Calculated properties

tetragonal SrTiO3, (100) face, 5.5-Å-thick slab / rev-vdW-DF2 / electron affinity χ: 2.63 eV [experiment: SrTiO3 (Pm-3m): electron affinity = 3.9 eV]
Ti4InAlC2 (P-6m2), Zn_Al, site fraction 1/4 / DFT-PBE (remark: doubtful: it includes the strain energy of another functional's geometry) / substitutional energy: 0.73 eV
Sn2ZnO3 (C2/m) / DFT-r2SCAN / shortest interatomic distance: 2.061 angstrom
W3Ge2Si4 (Fmm2), neutral V_Si (next to 2 Ge, 3 Si and 5 W), 27-atom supercell, elemental reference states / DFT-PBEsol / defect formation energy: 2.52 eV
HfZr4C2N3 (Cm), neutral V_N (site 3 of 3), supercell size: 30 atoms / DFT-PBE / density of states within about 0.4 eV of the Fermi energy: 0.259 states/eV per atom
VCrB4 (Immm) / optB86b-vdW (remark: doubtful: it includes the strain energy of another functional's geometry) / E_form: -0.54 eV per atom
1T-SnSe2 / HSE03 / theoretical Eg (direct): 1.362 eV [experiment: smallest direct gap = 1.62 eV (CdI2 type, single crystal, 300 K, forbidden direct transitions, optical absorption edge)]
WCu (P4/nmm) / PET-MAD-S 1.6 (machine-learned potential) / cell volume per atom: 14.1 Å³/atom
M'-YTaO4 (P2/c), neutral H_i, supercell size: 24 atoms / HSE06@PBE / theoretical maximum bandgap in the neighbourhood of the Fermi energy: 4.499 eV / theoretical occupied-unoccupied gap: 1.276 eV / M_tot per cell: 1 μ_B / largest single-site spin moment (m_max): 0.422 μ_B [experiment: YTaO4 (P2/c): optical gap = 5.1 eV (at an unstated temperature, from absorption and luminescence, on a powder)]
ZrTiSi2 (Pmn21), (100) surface, 7.4 Å film / DFT-PBE / WF: 3.72 eV
LaAu, (110)-cut slab, ~10 Å thick, outermost La replaced by Y / PBEsol+SOC / density of states within about 0.2 eV of the Fermi energy: 0.811 states/eV per atom
ordered CuCl0.5I0.5 (Pmc21), (010) face, 21.0-Å-thick slab / PBE+D3(BJ) / theoretical bandgap energy: 0.63 eV
ScGe2SbS5 (P3m1) / DFT-HSE06 / theoretical bandgap energy: 1.09 eV
SnSi5C6 (Cm) / PET-OMat-S (machine-learned potential) / Hill-averaged shear modulus GH: 156.1 GPa / polycrystalline Young's modulus (Hill): 366.6 GPa / max. Γ phonon freq. (computed cell): 871.2 cm⁻¹ / Poisson's ratio (Hill): 0.174 / HV (empirical estimate): 23.57 GPa / polycrystalline longitudinal sound velocity: 9.900 km s⁻¹
Al6PN5 (Cm) / DFT-PBEsol / cell volume per atom: 11.8 Å³/atom
PTaC2 (R3m), (11-20) face, 6.1-Å-thick slab / DFT-PBE / electron affinity χ: 3.76 eV
GeC (P63/mmc) / HSE06@PBE / theoretical bandgap energy: 0.99 eV
ilmenite-type MgGeO3 (R-3), neutral V_O, 40-atom supercell, elemental reference states / PW91 (remark: doubtful: it includes the strain energy of another functional's geometry) / defect formation energy: 4.79 eV
orthorhombic GeSe, 2D form, 2L / rVV10 / electron affinity χ: 3.73 eV [experiment: GeSe (Pnma): electron affinity = 4.27 eV (ionisation energy less the band gap)]
Ti3Co3Ge2Si (P3), Al substituting for Ge (next to 3 Co and 6 Ti), 1 in 6 / MACE-MPA-0 (machine-learned potential) / substitutional energy: 0.94 eV
CaCdCl4 (C2/m) / PET-OMat-S+D3(BJ) (machine-learned potential) / E_form: -2.01 eV per atom
ordered Cd0.5Zn0.5Te (P3m1), (11-20) face, 6.6-Å-thick slab / DFT-PBEsol / E_vac − E_VBM: 5.47 eV
olivine-type MgAl2S4 / DFT-PBE (remark: doubtful: it includes the strain energy of another functional's geometry) / E_form: -1.23 eV per atom
CoNiB (Ima2), Fe substituting for Ni, 1 in 8 / DFT-PBEsol / density of states within about 0.4 eV of the Fermi energy: 0.993 states/eV per atom / electron spin polarization in an energy window around EF: -30.20 % / M_tot per cell: 7.391 μ_B / largest single-site spin moment (m_max): 1.930 μ_B
hexagonal CdTe (P63mc) / bond-order (force field) / cell volume per atom: 34.1 Å³/atom [experiment: CdTe (F-43m): volume = 34.01 Å³/atom (diffraction)]
ScIn2AlN4 (C2/m), neutral Al_In, 32-atom supercell, elemental reference states / DFT-PBE (remark: doubtful: it includes the strain energy of another functional's geometry) / defect formation energy: -2.87 eV
FeCoB2 (Amm2) / SevenNet-l3i5 (machine-learned potential) / Hill-averaged shear modulus GH: 94.99 GPa / polycrystalline Young's modulus (Hill): 255.8 GPa / Poisson's ratio (Hill): 0.347 / polycrystalline longitudinal sound velocity: 7.500 km s⁻¹ / transverse acoustic velocity vT in polycrystalline form: 3.634 km s⁻¹ / Debye temperature from elastic constants: 611.2 K
WCoMo2 (C2/m) / DFT-PBEsol / average bond length from Mo to its 8 closest atoms: 2.662 angstrom / average bond length from Co to its 8 closest atoms: 2.657 angstrom
PbSn2O3 (P21/m), Bi_Sn (site 2 of 2), site fraction 1/8 / PBE+D3(BJ) / density of states within about 0.4 eV of the Fermi energy: 0.087 states/eV per atom
Ag4SO (P-43m) / MACE-MPA-0 (machine-learned potential) / Hill-averaged shear modulus GH: 5.19 GPa / polycrystalline Young's modulus (Hill): 15.10 GPa / elastic stiffness constant C11: 58.86 GPa / elastic stiffness constant C12: 51.76 GPa / elastic stiffness constant C44: 6.70 GPa / Poisson's ratio (Hill): 0.454
Ni2B (I4/mcm), (101) surface, 6.4 Å film / vdW-DF-cx (remark: doubtful: it includes the strain energy of another functional's geometry) / surface formation energy: 2.80 J m-2
LaLuO3 (P3m1), (11-20) face, 5.6-Å-thick slab / PBE+D3 / electron affinity χ: 1.36 eV